Q: What does PBEsol give for HfTiMo2W2O18 (I4mm, no. 107)?
A: The mean atomic volume is 14.4 Å³/atom.

Q: What does HSE06 give for Ca4Au3Bi (R-3m)?
A: The mean atomic volume is 26.4 Å³/atom.

Experiment gives LaAlO3 (Pm-3m) a volume of 11.08 Å³/atom (diffraction).
Q: What does r2SCAN give for LaAlO3 (Imma)?
A: The mean atomic volume is 10.9 Å³/atom.

Task: estimate the MS0 result for GeC2N4 (Pn-3m, no. 224).
Answer: mean atomic volume 22.7 Å³/atom

Task: estimate the PBEsol result for Pb5S3Se2 (C2/m, no. 12).
Answer: mean atomic volume 26.8 Å³/atom

Q: What does r2SCAN give for Ta3Ir2PdGaIn2 (Amm2, no. 38)?
A: The mean atomic volume is 16.7 Å³/atom.

Task: estimate the HSE06 result for Nb2PdPtGe2 (Pmc21, no. 26).
Answer: mean atomic volume 15.8 Å³/atom

Q: What does GFN1-xTB (tight binding) give for Ga3Al3SbP2As3 (Cm, no. 8)?
A: The mean atomic volume is 23.0 Å³/atom.